| crystal | symmetry | system | functional | remark | result | measured |
|---|---|---|---|---|---|---|
| Hf3Pt2NiSi3 | #156 | - | SCAN | - | hole conductivity effective mass (directional harmonic mean) 0.921 m₀ | - |
| Ba2PbTiO6 | #225 | - | GLLB-SC | doubtful | hole conductivity effective mass (directional harmonic mean) 1.507 m₀ | - |
| YGaH4F2 | #139 | - | r2SCAN | doubtful | hole conductivity effective mass (directional harmonic mean) 0.522 m₀ | - |
| C2N4O4S3 | #15 | - | rVV10 | - | hole conductivity effective mass (directional harmonic mean) 3.838 m₀ | - |
| Hf2GeSiO8 | #10 | lattice parameters set to Hf2SnSiO8 values | PBEsol | - | hole conductivity effective mass (directional harmonic mean) 1.762 m₀ | - |
| HgO (mercury monoxide) | #154 | -0.75% (10-10) biaxial strain | vdW-DF-C09 | doubtful | hole conductivity effective mass (directional harmonic mean) 1.012 m₀ | - |
| NiIn2SnO6 | #146 | - | HSE06 | - | hole conductivity effective mass (directional harmonic mean) 2.123 m₀; maximum spin magnetic moment on a single atom 1.758 μB | - |
| AsCl3 (butter of arsenic) | #14 | pressure: 8 GPa | LDA | - | hole conductivity effective mass (directional harmonic mean) 2.137 m₀ | - |
| fcc Ar | Fm-3m | at 3 GPa | rVV10 | doubtful | hole conductivity effective mass (directional harmonic mean) 1.560 m₀ | - |
| Sr4BiBr5 | #12 | - | r2SCAN | - | hole conductivity effective mass (directional harmonic mean) 0.535 m₀; polycrystalline shear modulus in the Voigt-Reuss-Hill approximation 9.17 GPa; Hill Young's modulus EH 22.73 GPa; ν (Hill average) 0.240; longitudinal acoustic velocity (polycrystalline average) 2.564 km s⁻¹ | - |
| Ba2SeH2 | #139 | -1.6% axial strain in the [100] direction | PBEsol | doubtful: two programs disagree under PBEsol | hole conductivity effective mass (directional harmonic mean) 2.135 m₀ | - |
| TiS3 | P21/m | +4.5% shear strain between [010] and [001] | r2SCAN+D3(BJ) | doubtful | hole conductivity effective mass (directional harmonic mean) 0.692 m₀ | unstrained TiS3 (P21/m): hole mass 0.95 m_e (along b, nano-ARPES) |
| epsilon-tellurium(IV) iodide | - | -2.4% (001) biaxial strain | rev-vdW-DF2 | - | hole conductivity effective mass (directional harmonic mean) 1.260 m₀; strain energy 4.295 meV atom⁻¹; ⟨σ∥⟩ (tension positive) -0.708 GPa | - |
| MgCdHg4S6 | #8 | -1.6% axial strain in the [100] direction | PBEsol | - | hole conductivity effective mass (directional harmonic mean) 0.154 m₀; strain energy 0.945 meV atom⁻¹; uniaxial normal stress (compression negative) -0.719 GPa | - |
| AgAlS2 (silver thioaluminate) | #160 | - | PBEsol | - | hole conductivity effective mass (directional harmonic mean) 0.631 m₀; median energy of optical transitions 5.549 eV | - |
| Si2HCl5 | P21/c | +3.6% uniaxial strain along [001] | LDA | - | hole conductivity effective mass (directional harmonic mean) 3.220 m₀ | - |
| GeSi5N8 | #216 | - | PBEsol | - | hole conductivity effective mass (directional harmonic mean) 0.767 m₀ | - |
| NaAuO2 (sodium aurate) | #63 | +1% axial strain in the [010] direction | r2SCAN | doubtful | hole conductivity effective mass (directional harmonic mean) 2.026 m₀ | - |
| UCd2P2O10 | #12 | - | HLE17 | - | hole conductivity effective mass (directional harmonic mean) 1.718 m₀ | - |
| Cs4RbCuSb2 | R-3m | +1% uniaxial strain along [1-100] | LDA | doubtful: the gap is so narrow that the bands may be inverted | hole conductivity effective mass (directional harmonic mean) 0.844 m₀ | - |
| CsCl-type strontium monotelluride | #221 | pressure: 3 GPa | r2SCAN | - | hole conductivity effective mass (directional harmonic mean) 0.259 m₀; median energy of optical transitions 4.884 eV | - |
| HgAlInS2Te2 | #5 | - | WC | - | hole conductivity effective mass (directional harmonic mean) 0.237 m₀ | - |
| ScBiS3 | #161 | +1% (0001) biaxial strain | vdW-DF2 | - | hole conductivity effective mass (directional harmonic mean) 1.046 m₀ | - |
| Sr4Hf3O10 | I4/mmm | -1% biaxial strain in the (110) plane | PBEsol | - | hole conductivity effective mass (directional harmonic mean) 1.333 m₀; strain energy 2.799 meV atom⁻¹; ⟨σ∥⟩ (tension positive) -2.983 GPa | - |
| SrIn2O4 (strontium indium oxide) | #40 | +1.5% (001) biaxial strain | r2SCAN | - | hole conductivity effective mass (directional harmonic mean) 1.280 m₀; strain energy 2.379 meV atom⁻¹; ⟨σ∥⟩ (tension positive) 1.535 GPa | - |
| ZrTi3O8 | #6 | -2.4% axial strain in the [010] direction | SG4 | - | hole conductivity effective mass (directional harmonic mean) 1.634 m₀; strain energy 7.110 meV atom⁻¹; uniaxial normal stress (compression negative) -7.690 GPa | - |
| tellurite (tellurium(IV) oxide) | - | pressure: 4 GPa | vdW-DF2 | doubtful | hole conductivity effective mass (directional harmonic mean) 0.891 m₀ | - |
| Cs2AuBi | #63 | +3% (100) biaxial strain | HSE06 | doubtful | hole conductivity effective mass (directional harmonic mean) 1.262 m₀ | - |
| Zn3Se2Te | #119 | +3% axial strain in the [100] direction | WC+SOC | - | hole conductivity effective mass (directional harmonic mean) 0.141 m₀ | - |
| Li2RaTiSe4 | #121 | - | PBEsol | - | hole conductivity effective mass (directional harmonic mean) 0.696 m₀; polycrystalline shear modulus in the Voigt-Reuss-Hill approximation 13.48 GPa; Hill Young's modulus EH 35.87 GPa; C11 58.80 GPa; C12 30.23 GPa | - |
| Ge2N2O | #36 | - | rMGGAC | doubtful | hole conductivity effective mass (directional harmonic mean) 1.489 m₀ | - |
| YAl2GaN4 | #65 | - | revTPSS | - | hole conductivity effective mass (directional harmonic mean) 0.597 m₀ | - |